Calculated properties

1. ordered Hf₀.₇₅Zr₀.₂₅O₂ in Pmm2, +0.8% biaxial strain in the (001) plane: PBE lattice constant a 3.627 Å, b 7.251 Å, cell length c 5.225 Å, density 9.121 g/cc, mean NN distance 2.074 Å, d_min(Zr–first shell) 2.084 Å
2. NbTaN in P3m1, -1% uniaxial strain along [0001]: PET-OMAD-S (machine-learned potential) V/N 13.2 A^3/atom
3. Ag (silver) in Fm-3m: r2SCAN compression modulus 105 GPa [experimental value: bulk modulus 104 GPa (single crystal, 300 K, ultrasonic pulse-echo)]
4. SnO (tin monoxide), atomically thin sheet, +4.8% uniaxial strain along a shortest lattice vector, other dimensions held: HSEsol computed minimum direct band gap 3.624 eV